Calculations on ZrPdGeSi [Pmn2_1] with PBEsol yield a density of 7.696 g/cc, an average nearest-neighbour interatomic distance of 2.566 angstrom, a cell parameter a of 4.064 angstrom, a length of lattice vector b of 5.917 angstrom, a unit-cell edge length c of 5.354 angstrom and an average of the 10 shortest interatomic distances from the Zr site of 2.899 angstrom.
With HSE06, we obtain for Y5ScWO12 [P1] a density of 5.763 g/cc, an average nearest-neighbour interatomic distance of 2.052 angstrom, a cell parameter a of 6.281 angstrom, a length of lattice vector b of 6.411 angstrom, a unit-cell edge length c of 6.446 angstrom and a mean nearest-neighbour (NN) distance of scandium for a coordination number of 6 of 2.178 angstrom.
Calculations on ordered RbCl0.25Br0.75 [Pm-3m] (under uniaxial strain of +2.4% in the [110] direction) with HSE06 yield a density of 3.086 g/cc, an average nearest-neighbour interatomic distance of 3.446 angstrom, a minimum first-shell coordination distance d_min of Cl of 3.446 angstrom, a longest Cl–neighbour distance in the first coordination sphere of 3.472 angstrom and a mean ε_trans of -0.755 %.
With r²SCAN, we obtain for half-Heusler ZrRhBi a density of 10.18 g/cc, an average nearest-neighbour interatomic distance of 2.774 angstrom, a cell parameter a of 6.407 angstrom and an average of the 4 shortest interatomic distances from the Bi site of 2.774 angstrom.
With PBEsol, we obtain for Al3PTe2 [I4/mmm] a density of 4.646 g/cc, an average nearest-neighbour interatomic distance of 2.578 angstrom, a cell parameter a of 3.824 angstrom, a unit-cell edge length c of 17.95 angstrom and an average of the 6 shortest interatomic distances from the Al site of 2.829 angstrom.
Calculations on AlGaSe3 [Cc] with r²SCAN yield a density of 3.958 g/cc, an average nearest-neighbour interatomic distance of 2.377 angstrom, a cell parameter a of 10.05 angstrom, a length of lattice vector b of 10.04 angstrom, a unit-cell edge length c of 7.477 angstrom and a conventional unit-cell parameter β of 132.1 degrees.
Calculations on ordered Mo0.625W0.375 [Cmmm] with r²SCAN yield a density of 13.60 g/cc, an average nearest-neighbour interatomic distance of 2.732 angstrom, a cell parameter a of 6.321 angstrom, a length of lattice vector b of 8.930 angstrom, a unit-cell edge length c of 4.460 angstrom and an average Mo-site bond length (first coordination sphere) of 2.832 angstrom.
Calculations on CdPb3SSeTe2 [Cm] with r²SCAN yield a density of 7.178 g/cc, an average nearest-neighbour interatomic distance of 2.780 angstrom, a cell parameter a of 9.180 angstrom, a length of lattice vector b of 11.99 angstrom, a unit-cell edge length c of 6.511 angstrom and a conventional unit-cell parameter β of 134.8 degrees.
When Ba2GeO4 (orthorhombic, Pnma) is measured, the density is 5.71 g/cm³. With HSE06, we obtain for Ba2GeO4 [I4/mmm] a density of 6.610 g/cc, an average nearest-neighbour interatomic distance of 2.146 angstrom, a cell parameter a of 3.983 angstrom, a unit-cell edge length c of 13.03 angstrom and an average of the 6 shortest interatomic distances from the Ge site of 1.948 angstrom.
Calculations on LaSrSb2As2 [Amm2] with PBEsol yield a density of 6.340 g/cc, an average nearest-neighbour interatomic distance of 2.945 angstrom, a cell parameter a of 4.301 angstrom, a length of lattice vector b of 4.367 angstrom, a unit-cell edge length c of 17.29 angstrom and an average of the 10 shortest interatomic distances from the La site of 3.246 angstrom.
With r²SCAN, we obtain for TiAlCo2 [P4/mmm] a density of 6.515 g/cc, an average nearest-neighbour interatomic distance of 2.517 angstrom, a mean nearest-neighbour (NN) distance of titanium for a coordination number of 8 of 2.517 angstrom and a mean nearest-neighbour (NN) distance of aluminum for a coordination number of 8 of 2.517 angstrom.
With r²SCAN, we obtain for Mo2CuAl [P4/mmm] a density of 8.153 g/cc, an average nearest-neighbour interatomic distance of 2.610 angstrom, a cell parameter a of 3.692 angstrom, a unit-cell edge length c of 4.221 angstrom and an average of the 12 shortest interatomic distances from the Mo site of 2.739 angstrom.
In the lab, GeN2 (Pa-3) shows a = 4.67 Å. With r²SCAN, we obtain for pyrite-type GeN2 [Pa-3] a density of 6.509 g/cc, an average nearest-neighbour interatomic distance of 1.641 angstrom, a cell parameter a of 4.683 angstrom and an average of the 6 shortest interatomic distances from the Ge site of 2.011 angstrom.
With HSE06, we obtain for Cd3Hg2S4Se [R3m] a density of 5.959 g/cc, an average nearest-neighbour interatomic distance of 2.565 angstrom, a cell parameter a of 4.208 angstrom, a unit-cell edge length c of 51.55 angstrom and an average of the 4 shortest interatomic distances from the Hg site of 2.570 angstrom.
With r²SCAN, we obtain for PdCuMg2 [P4/mmm] a density of 5.854 g/cc, an average nearest-neighbour interatomic distance of 2.721 angstrom, a cell parameter a of 4.466 angstrom, a unit-cell edge length c of 3.109 angstrom and an average of the 12 shortest interatomic distances from the Mg site of 2.858 angstrom.
Calculations on AgCuHgPbSe4 [I-4] with r²SCAN yield a density of 6.836 g/cc, an average nearest-neighbour interatomic distance of 2.501 angstrom, a cell parameter a of 6.083 angstrom, a unit-cell edge length c of 11.75 angstrom and an average of the 4 shortest interatomic distances from the Pb site of 2.722 angstrom.
Calculations on TiMoAl4 [Amm2] with r²SCAN yield a density of 4.560 g/cc, an average nearest-neighbour interatomic distance of 2.670 angstrom, a cell parameter a of 3.917 angstrom, a length of lattice vector b of 3.868 angstrom, a unit-cell edge length c of 12.10 angstrom and an average of the 12 shortest interatomic distances from the Mo site of 2.800 angstrom.
With r²SCAN, we obtain for Ga2AsTe [R-3m] a density of 6.527 g/cc, an average nearest-neighbour interatomic distance of 2.736 angstrom, a cell parameter a of 3.936 angstrom, a unit-cell edge length c of 19.46 angstrom and an average of the 6 shortest interatomic distances from the Ga site of 2.797 angstrom.
Calculations on Ti3Mo2Co [P4/mmm] with r²SCAN yield a density of 7.321 g/cc, an average nearest-neighbour interatomic distance of 2.674 angstrom, a cell parameter a of 3.094 angstrom, a unit-cell edge length c of 9.345 angstrom and an average of the 14 shortest interatomic distances from the Co site of 2.831 angstrom.
With HSE06, we obtain for Sr2Y2AgAuSe6 [Amm2] a density of 6.110 g/cc, an average nearest-neighbour interatomic distance of 2.739 angstrom, a cell parameter a of 10.71 angstrom, a length of lattice vector b of 4.160 angstrom, a unit-cell edge length c of 13.81 angstrom and a mean nearest-neighbour (NN) distance of silver for a coordination number of 4 of 2.619 angstrom.
With r²SCAN, we obtain for ordered CdS0.8Te0.2 [P3m1] a density of 4.995 g/cc, a cell parameter a of 4.256 angstrom and an average of the 4 shortest interatomic distances from the Cd site of 2.609 angstrom.
With r²SCAN, we obtain for SiGe5N8 [Cc] a density of 4.966 g/cc, an average nearest-neighbour interatomic distance of 1.795 angstrom, a cell parameter a of 8.147 angstrom, a length of lattice vector b of 14.04 angstrom, a unit-cell edge length c of 5.887 angstrom and a conventional unit-cell parameter β of 90.11 degrees.
Measurements on InN (P63mc) find a density of 6.81 g/cm³ (298 K). Calculations on indium nitride (InN) [P6_3/mmc] with r²SCAN yield a density of 8.251 g/cc, an average nearest-neighbour interatomic distance of 2.351 angstrom, a cell parameter a of 3.257 angstrom, a unit-cell edge length c of 5.643 angstrom and an average of the 6 shortest interatomic distances from the In site of 2.351 angstrom.
Calculations on FeCo2Ge [P4/mmm] with PBEsol yield a density of 9.029 g/cc, an average nearest-neighbour interatomic distance of 2.452 angstrom, a mean nearest-neighbour (NN) distance of iron for a coordination number of 12 of 2.563 angstrom and a mean nearest-neighbour (NN) distance of cobalt for a coordination number of 12 of 2.563 angstrom.